NbVMoO8 in Cm, under uniaxial strain of +2% in the [001] direction
functional: DFT-r2SCAN
calculated Eg^dir: 1.909 eV

Ge4SSe3 in Pm, -3% biaxial strain parallel to (001), zero out-of-plane strain
functional: PBE0
calculated Eg^dir: 1.809 eV

wurtzite BeSe in P63mc
functional: DFT-PBE
calculated Eg^dir: 4.042 eV
experiment: BeSe (zincblende, F-43m): smallest direct gap 5.5 eV (direct gap at zone centre)

Li2SnN2 in P-3m1, [0001] axis strained by +1.5%, remaining dimensions unchanged
functional: DFT-PBE
calculated Eg^dir: 2.202 eV

CuAlTi2O6 in R3, (0001) biaxial strain, ε = -2.25%
functional: GW (G0W0 from PBEsol)
calculated Eg^dir: 1.925 eV

zinc-blende CdS in F-43m, at 2 GPa
functional: DFT-HSE06
calculated Eg^dir: 2.268 eV
experiment: CdS (zincblende, F-43m) at ambient pressure: band gap 2.4 eV (300 K, direct)

vacancy-ordered double perovskite Cs2SnI6, (110) biaxial strain, ε = +0.5%
functional: HSE06@PBE
calculated Eg^dir: 0.971 eV

ZrSi2O6 in C2, under uniaxial strain of +3.6% in the [010] direction
functional: DFT-PBEsol
calculated Eg^dir: 5.383 eV

BaPbN2C2S2Cl2 in Pm, -2.4% uniaxial strain along [010], other dimensions held
functional: HSE06@PBE
calculated Eg^dir: 3.944 eV

NaNbO3 in Amm2, -2% uniaxial strain along [010]
functional: HSE06@PBE
calculated Eg^dir: 4.783 eV
experiment: unstrained NaNbO3 (Pbcm): smallest direct gap 4.45 eV (295 K, spectroscopic ellipsometry)

Pb2AlTaO6 in P4/mmm
functional: HSE06@PBE
calculated Eg^dir: 2.999 eV

ScYLu2O6 in R32, 12 GPa
functional: DFT-r2SCAN
calculated Eg^dir: 3.338 eV

TiSnS4 in I-4
functional: DFT-r2SCAN
calculated Eg^dir: 1.557 eV

GaSe, isolated sheet
functional: HSE03
calculated Eg^dir: 2.580 eV

tetragonal GeS2 in I-42d
functional: PBE0@PBE
calculated Eg^dir: 4.385 eV

ZrSi2N4 in P21/m, fixed GeSi2N4 cell
functional: HSE06@PBE
calculated Eg^dir: 3.287 eV

SiGe in P-3m1
functional: revPBE
calculated Eg^dir: 0.195 eV

AlB3N4 in Pmm2
functional: DFT (LDA)
calculated Eg^dir: 2.757 eV

Pb2TiSnO6 in Pmm2, (010) biaxial strain, ε = +1.5%
functional: r2SCAN0
calculated Eg^dir: 4.044 eV

BaAl2HfO6 in P4/mmm, 10 GPa
functional: revTPSS
calculated Eg^dir: 2.589 eV

orthorhombic perovskite BaTiO3, -2.4% biaxial strain parallel to (001), zero out-of-plane strain
functional: GW (G0W0 from PBE)
calculated Eg^dir: 3.550 eV
experiment: unstrained BaTiO3 (tetragonal, P4mm): smallest direct gap 3.05 eV (single crystal, 298 K, from k^2 extrapolation, optical absorption edge)

MgCd2ZnS4 in Cm, fixed MgCd2ZnSe4 cell
functional: HSE06@PBE
calculated Eg^dir: 2.201 eV

Mg2IBr3, sheet
functional: DFT-PBEsol
calculated Eg^dir: 3.422 eV

GaB3N2As2 in Pmm2
functional: PBE0@PBE
calculated Eg^dir: 2.663 eV

W2SSe3 in P2/m, +2% biaxial strain in the (001) plane
functional: GW (G0W0 from PBE)
calculated Eg^dir: 1.629 eV

alpha-quartz GeO2 in P3121
functional: HSEsol
calculated Eg^dir: 5.076 eV
experiment: band gap 6.6 eV (hexagonal, quartz type)

Ba2ZrTiO6 in I4/mmm, on the lattice of Ba2ZrPbO6
functional: DFT (LDA)
calculated Eg^dir: 2.001 eV

Sc2O3 in Ia-3, on the lattice of Y2O3
functional: DFT (LDA)
calculated Eg^dir: 3.624 eV
experiment: unstrained Sc2O3 (cubic, Ia-3): band gap 6.0 eV

orthorhombic Bi2Se3
functional: HSE06@PBE
calculated Eg^dir: 1.389 eV
experiment: Bi2Se3 (R-3m): band gap 0.3 eV (298 K)

CaZrO3 in P3m1, (0001) biaxial strain, ε = -1%
functional: HSE06@PBE
calculated Eg^dir: 5.587 eV

MgCd2ZnO4 in P3m1
functional: DFT-HSE06
calculated Eg^dir: 1.796 eV

cubic BaZrO3 in Pm-3m, +1.5% biaxial strain in the (001) plane
functional: DFT-HSE06
calculated Eg^dir: 4.758 eV
experiment: unstrained BaZrO3 (cubic perovskite, Pm-3m): smallest direct gap 4.89 eV (UV-visible transmittance)